DFT results

TaMo3 (P2/m) by DFT-HSE06 => density of states N(E) averaged over approximately E_F ± 0.2 eV 0.337 states/eV per atom, avg. Fermi velocity v_F 8.065 10⁵ m/s
NiRu2Y3 (P4/mmm), +2% biaxial strain in the (110) plane, other dimensions held by optB88-vdW => density of states N(E) averaged over approximately E_F ± 0.2 eV 0.470 states/eV per atom
InCu2Mg3 (P4/mmm) by DFT-HSE06 => density of states N(E) averaged over approximately E_F ± 0.2 eV 0.268 states/eV per atom
In3N2 (R-3m) by LDA (VWN) => density of states N(E) averaged over approximately E_F ± 0.2 eV 0.142 states/eV per atom
ordered Rb0.5Na0.5GaSi (P4mm), on the lattice of RbNaAl2Si2 by DFT-HSE06 (remark: doubtful) => density of states N(E) averaged over approximately E_F ± 0.2 eV 0.075 states/eV per atom
Ta3Ge2Si4 (C222) by DFT-r2SCAN => density of states N(E) averaged over approximately E_F ± 0.2 eV 0.336 states/eV per atom
Cu4Ti3 (I4/mmm), +1% uniaxial strain along [001], other dimensions held by HISS => density of states N(E) averaged over approximately E_F ± 0.2 eV 0.308 states/eV per atom, spin polarization near the Fermi level 5.08 %, max. atomic spin moment m_s 0.709 μ_B, energy relative to the unstrained structure 0.877 meV/atom, applied uniaxial stress (σ > 0 for tension) 2.011 GPa; vs lab value: unstrained Cu4Ti3 (I4/mmm): ordered moment 0.17 μB (single crystal, for Ti, 5 K, single-crystal neutron diffraction)
BaNiPF (P4/nmm), +1.6% biaxial strain in the (001) plane, other dimensions held by DFT-r2SCAN => density of states N(E) averaged over approximately E_F ± 0.2 eV 0.373 states/eV per atom, energy relative to the unstrained structure 4.104 meV/atom, mean in-plane normal stress in the tension-positive convention 2.288 GPa
Au2YBa (P4/mmm) by DFT-PBEsol (remark: doubtful) => density of states N(E) averaged over approximately E_F ± 0.2 eV 0.761 states/eV per atom
AgPdSr2 (P4/mmm) by MS2 => density of states N(E) averaged over approximately E_F ± 0.2 eV 0.484 states/eV per atom, avg. Fermi velocity v_F 5.829 10⁵ m/s
Nb (Fd-3m) by OFR2 => density of states N(E) averaged over approximately E_F ± 0.2 eV 1.009 states/eV per atom
Al2ZnNiCa (I4mm), on the lattice of SrNiZnAl2 by PBEsol+SOC => density of states N(E) averaged over approximately E_F ± 0.2 eV 0.586 states/eV per atom
hexagonal close-packed Al, -0.8% uniaxial strain along [0001] by LDA (VWN) => density of states N(E) averaged over approximately E_F ± 0.2 eV 0.406 states/eV per atom, avg. Fermi velocity v_F 15.10 10⁵ m/s
GaAlIn2N3P (Cm) by DFT (LDA) => density of states N(E) averaged over approximately E_F ± 0.2 eV 0.096 states/eV per atom
Fe4ZrMg (F-43m) by DFT (LDA) => density of states N(E) averaged over approximately E_F ± 0.2 eV 0.892 states/eV per atom, spin polarization near the Fermi level 8.89 %, max. atomic spin moment m_s 1.599 μ_B
Cu3AlS4 (I-42m), +2.25% uniaxial strain along [001] by DFT-r2SCAN => density of states N(E) averaged over approximately E_F ± 0.2 eV 0.686 states/eV per atom, energy relative to the unstrained structure 1.407 meV/atom, applied uniaxial stress (σ > 0 for tension) 1.232 GPa
Hf2MgC (R3m) by optB86b-vdW => density of states N(E) averaged over approximately E_F ± 0.2 eV 0.641 states/eV per atom, avg. Fermi velocity v_F 3.328 10⁵ m/s
NiIrY2B2N2 (P-4m2) by DFT-PBEsol => density of states N(E) averaged over approximately E_F ± 0.2 eV 0.303 states/eV per atom, shear modulus (VRH average) 111.4 GPa, E_VRH 284.4 GPa, elastic stiffness constant C11 309.6 GPa, elastic stiffness constant C12 161.7 GPa, elastic stiffness constant C13 139.7 GPa
V2Ti2CN3 (Cmmm) by DFT (LDA) => density of states N(E) averaged over approximately E_F ± 0.2 eV 0.518 states/eV per atom
TiSeTe (P3m1) by optB88-vdW => density of states N(E) averaged over approximately E_F ± 0.2 eV 0.424 states/eV per atom, avg. Fermi velocity v_F 3.124 10⁵ m/s
MgAgNiAl (F-43m) by DFT-r2SCAN => density of states N(E) averaged over approximately E_F ± 0.2 eV 0.357 states/eV per atom, avg. Fermi velocity v_F 9.009 10⁵ m/s, Drude ħω_p (rms average over x, y and z) 7.332 eV, direction-averaged resistivity scaling figure of merit (ρ_0λ) 8.536 10⁻¹⁶ Ω m²
ordered Ti0.5Hf0.5CuGe2 (P4mm) by DFT-PBEsol => density of states N(E) averaged over approximately E_F ± 0.2 eV 0.451 states/eV per atom, shear modulus (VRH average) 80.45 GPa, E_VRH 200.7 GPa, elastic stiffness constant C11 221.5 GPa, elastic stiffness constant C12 94.75 GPa, elastic stiffness constant C13 90.49 GPa
AlZnSc2 (Pmma) by DFT (LDA) => density of states N(E) averaged over approximately E_F ± 0.2 eV 0.714 states/eV per atom
HfTa2Si2C5 (P3m1) by DFT-HSE06 => density of states N(E) averaged over approximately E_F ± 0.2 eV 0.155 states/eV per atom